Computed values

Task: estimate the r2SCAN+rVV10 result for layered hexagonal (held flat) GaN with Sr on 12.5% of the cation sites and Ti on 12.5% of the cation sites (stress-free, one quasi-random Ga36Sr6Ti6N48 cell) (remark: not checked against measurements).
Answer: a 3.442 Å and lattice constant c 4.720 Å

Q: What does DFT-LDA give for rutile-phase TiO2 containing 2 Sc in place of Ti and 1 vacant O site per 8 formula units ((001) film held at -2% biaxial epitaxial strain, most favorable configuration found, Imm2 (No. 44), ideal rutile coordinate system with a ≤ b) (remark: not checked against measurements)?
A: The lattice constant a is 4.506 Å, the b-axis lattice constant is 4.506 Å, the lattice parameter c is 3.069 Å, the V/Z is 31.11 Å³ and the max. cell-angle deviation from 90° is 3.3 deg.

Q: What does r2SCAN meta-GGA give for ZrO2 (polar orthorhombic Pca2₁) doped with Ca on 3.12% of the cation sublattice and charge-balanced by vacancies on 1.56% of O sites ((111)-oriented film at +1% biaxial strain, single Zr31CaO63 special quasirandom structure) (remark: not checked against measurements)?
A: The a is 5.311 Å, the b lattice parameter is 5.097 Å and the lattice constant c is 5.131 Å.

Task: estimate the GGA-PBEsol result for polar orthorhombic (Pca21) Hf0.5Zr0.5O2 with Y on 12.5% of the cation sites and compensating vacancies on 3.12% of the O sites ((111) film at +2% biaxial strain, one quasi-random Hf14Zr14Y4O62 cell) (remark: not checked against measurements; the polar phase is strongly distorted).
Answer: a 5.267 Å, b lattice parameter 5.117 Å and lattice constant c 5.143 Å

In the lab, Al2Zn2La (I4/mmm) shows a = 4.292, c = 11.015 Å (diffraction).
Q: What does r2SCAN meta-GGA give for Al2Zn2La (I4/mmm, no. 139)?
A: The lattice constant a is 4.249 Å and the lattice parameter c is 10.946 Å.

Task: estimate the HSE06 hybrid DFT result for HfO2 (polar orthorhombic, Pca2_1) co-doped with Y on 12.5% and Ce on 6.25% of cation sites, with charge-compensating vacancies on 3.12% of the O sublattice (zero external stress, random alloy modelled by one Hf26Y4Ce2O62 SQS) (remark: not checked against measurements; the polar phase is strongly distorted).
Answer: a 5.238 Å, b lattice parameter 5.119 Å and lattice constant c 5.131 Å

Experimentally, FeTi (Pm-3m) has a = 2.976 Å (superlattice lines not definitely detectable, X-ray diffraction).
Q: What does GGA-PBEsol give for FeTi (Pm-3m, no. 221)?
A: The lattice constant a is 2.916 Å.

Task: estimate the DFT-LDA result for Mg-Ta co-doped wurtzite AlN with 25% Mg and 12.5% Ta on the cation sites ((0001)-oriented film at 0% biaxial strain, single Al30Mg12Ta6N48 special quasirandom structure) (remark: not checked against measurements).
Answer: a 3.201 Å and lattice constant c 5.002 Å

As measured, ScAs (Fm-3m) has a = 5.487 Å (NaCl type).
Q: What does r2SCAN meta-GGA give for rock salt ScAs?
A: The lattice constant a is 5.474 Å.

Task: estimate the r2SCAN meta-GGA result for wurtzite Al0.75Sc0.25N with 4.17% of the anions replaced by P (zero external stress, random alloy modelled by one Al36Sc12P2N46 SQS) (remark: not checked against measurements).
Answer: a 3.256 Å and lattice constant c 5.044 Å

Q: What does GGA-PBEsol give for a (001) superlattice composed of the perovskites SrTiO3 and LaAlO3 (alternating layers 3 and 1 cation planes thick, unstressed, P4bm structure, pseudocubic setting with a ≤ b) (remark: not checked against measurements)?
A: The lattice constant a is 3.850 Å, the b-axis lattice constant is 3.850 Å, the lattice parameter c is 3.891 Å, the V/Z is 57.67 Å³ and the average cation–anion–cation bond angle between linked octahedra is 170.9 deg.

Q: What does r2SCAN meta-GGA give for AlN with dual cation substitution by Zn (33.3%) and Ta (16.7%) in the layered-hexagonal (h-BN-type) phase, layers held planar (zero external stress, random alloy modelled by one Al24Zn16Ta8N48 SQS) (remark: not checked against measurements)?
A: The a is 3.384 Å and the lattice constant c is 4.409 Å.

Q: What does DFT-LDA give for rock salt AlN with Mg on 33.3% of the cation sites and V on 16.7% of the cation sites (stress-free, one quasi-random Al24Mg16V8N48 cell) (remark: not checked against measurements)?
A: The a is 4.115 Å.

Q: What does HSE06 hybrid DFT give for HfO2 (polar orthorhombic Pca2₁) doped with Ca on 3.12% of the cation sublattice and charge-balanced by vacancies on 1.56% of O sites (zero external stress, random alloy modelled by one Hf31CaO63 SQS) (remark: not checked against measurements)?
A: The a is 5.249 Å, the b lattice parameter is 5.038 Å and the lattice constant c is 5.081 Å.

Q: What does DFT-LDA give for wurtzite Al0.83Sc0.17N with 12.5% In on the cation sublattice (zero external stress, random alloy modelled by one Al34Sc8In6N48 SQS) (remark: not checked against measurements)?
A: The a is 3.207 Å and the lattice constant c is 5.065 Å.

Q: What does r2SCAN meta-GGA give for scandium-doped AlN, hexagonal BN-like polymorph with planarity enforced, 16.7% cation-site doping (epitaxially strained to the (0001) plane of the wurtzite phase at +1% biaxial strain, single Al40Sc8N48 SQS) (remark: not checked against measurements)?
A: The a is 3.215 Å and the lattice constant c is 4.410 Å.